## C40 titanium disilicide, -1% biaxial strain parallel to (10-10)
HSE results
cell volume per atom: 14 Å3/atom
observed: unstrained TiSi2 (Fddd): volume 14.14 Å³/atom (diffraction)

## UAsSe (I4/mmm)
r²SCAN results
remark: doubtful
lowest zone-centre optic mode frequency (negative when imaginary): 59.86 1/cm

## NbCo4Ag5 (P4/mmm)
LDA results
magnetic moment: 0.7 μ_B/atom

## Ca5CrNi2O8 (P4/mmm)
GGA-PBEsol results
magnetic moment: 0.4 μ_B/atom

## CaSc2In4 (I4/mmm)
PET-OMat-S (machine-learned potential) results
remark: without LO-TO splitting
ω_max(Γ): 239 1/cm

## C2H6Cd (P21/c), P = 1 GPa
rVV10 results
remark: doubtful
hole effective mass (harmonic mean over directions): 2.015 m0

## Hf3VFe4 (P4/mmm)
r²SCAN results
remark: doubtful
speed of sound (longitudinal, polycrystalline): 4.404 km s⁻¹
transverse sound velocity v_t of the polycrystalline aggregate: 2.501 km s⁻¹
Debye temperature derived from elastic moduli: 335.5 K

## CsInCl3 (Pm-3m)
r²SCAN results
mass density: 3.717 g/cm3
average nearest-neighbour interatomic distance: 2.928 angstrom
unit-cell parameter a: 5.408 angstrom
⟨d⟩ from the In site to its 6 NNs: 2.704 angstrom

## ZrNbSi2 (P-6m2), P = 5 GPa
OFR2 results
N(E) within ~0.2 eV of E_F: 0.469 states/eV per atom
Fermi-surface average of v_F: 5.474 10⁵ m/s

## Sn3GeO8 (Immm)
r²SCAN results
cell volume per atom: 11 Å3/atom

## CuO (P42/mmc)
MS0 results
cell volume per atom: 11 Å3/atom
observed: CuO (C2/c): volume 10.13 Å³/atom (diffraction)

## ZnO (R3m)
HSE results
calculated minimum direct band gap: 2.411 eV
observed: ZnO (adamantine, P63mc): band gap 3.3 eV (300 K)